Ir1 Ti3 (space group Cmcm) / PET-OMAD-S (machine-learned potential) / cell volume per atom 15 Å³ per atom; vs measured: Ir1 Ti3 (Pm-3n): volume = 15.64 Å³/atom (diffraction)
Cu1 In1 Nb1 Ni1 (space group F-43m) / HSEsol (remark: without LO-TO splitting) / top zone-centre optical mode 197 cm⁻¹
Ag1 B1 O4 Zn2 (space group I-42m) / DFT-PBEsol / elastic-constant Debye temperature TD 411.5 K
CV2 (space group P-3m1), +3% uniaxial strain along [0001] / SCAN / cell volume per atom 11 Å³ per atom; vs measured: unstrained CV2 (Pbcn): volume = 10.99 Å³/atom (diffraction)
Cu5 S1 Sc1 (space group P4/mmm) / DFT (r2SCAN) / N(E) within ~0.2 eV of EF 0.487 states/eV per atom
Al1 Mn1 Pt1 Rh1 (space group F-43m), in the unit cell of MnCoPtAl / WC / N(E) within ~0.2 eV of EF 0.480 states/eV per atom / Fermi-surface average of vF 4.442 10⁵ m/s / DOS spin polarization near EF -18.61 % / largest local magnetic moment (spin contribution) 3.550 μB
open-framework silicon (Si24), [010]–[001] shear strain: +3.38% / hybrid DFT (HSE06) (remark: without LO-TO splitting) / top zone-centre optical mode 544 cm⁻¹; vs measured: unstrained Si (Fd-3m): highest zone-centre phonon = 520.9 cm⁻¹ (Raman)
Fe2Co3Sn (space group P-3m1), on the lattice of Fe2Co3Ge / TM / N(E) within ~0.2 eV of EF 0.745 states/eV per atom / DOS spin polarization near EF -57.50 % / largest local magnetic moment (spin contribution) 2.774 μB
rocksalt aluminum nitride, (001)-plane biaxial strain: -3.6% / WC / cell volume per atom 8 Å³ per atom; vs measured: unstrained AlN (P63mc): volume = 10.43 Å³/atom (diffraction)
Au1 La1 N1 (space group P4/nmm) / PET-MAD-S 1.6 (machine-learned potential) / C44 45.74 GPa / ν_VRH 0.292 / longitudinal sound velocity vl (polycrystalline) 4.216 km s⁻¹ / shear sound speed (polycrystalline) 2.283 km s⁻¹ / elastic-constant Debye temperature TD 288.2 K
α-cristobalite SiO2 (space group P41212), -0.5% biaxial strain in the (001) plane / DFT (r2SCAN) / energy difference ΔE with respect to the unstrained lattice 0.365 meV per atom / ⟨σ∥⟩ (tension positive) -0.287 GPa
Hg1 Se4 Te1 Zn4 (space group Imm2) / DFT (LDA) / E_f -0.5 eV atom⁻¹
As2 B1 Ga1 (space group R3m), under 7.5 GPa pressure / hybrid DFT (HSE06) / calculated lowest direct bandgap 1.392 eV
Co1 Si1 Zn1 (space group P2_1/m) / DFT-PBEsol / bulk resistivity at room temperature 18 uOhm cm
Pd2 Ta3 (space group I4/mmm), in the unit cell of V3Pd2 / HSE12s / N(E) within ~0.2 eV of EF 0.477 states/eV per atom
Ga1 S4 Sb3 Te2 (space group Cm) / rVV10 / effective mass of electrons 0.37 m_e
C15 NbCo2, +1% uniaxial strain parallel to [111] / DFT (r2SCAN) / cell volume per atom 12 Å³ per atom; vs measured: unstrained NbCo2 (Fd-3m): volume = 12.95 Å³/atom (diffraction)
Ag1 Sc1 Si1 (space group P-6m2) / DFT-PBEsol / calculated electronic band gap 0.0 eV
ZrZnCoAl (space group F-43m) / hybrid DFT (HSE06) / effective mass of electrons 1.17 m_e
BaCaZn2Ge2 (space group P-3m1), on the lattice of BaCaZn2Sn2 / PET-OMat-S (machine-learned potential) (remark: doubtful: it relaxed to a cell whose proportions differ from the given one's by over 8%) / lowest optical phonon frequency at Γ (imaginary shown as negative) 21.41 cm⁻¹
Hf1 N4 Ti1 W2 (space group Pmm2) / DFT-PBEsol / E_f -1.1 eV atom⁻¹
C1 Ga2 La1 Mn2 (space group P4/mmm) / DFT-PBEsol / cell volume per atom 14 Å³ per atom
Ge3 Si1 V1 W1 (space group Amm2) / DFT-PBEsol / E_f -0.2 eV atom⁻¹
Cu4 P2 Sr1 (space group R-3m) / HISS / cell volume per atom 16 Å³ per atom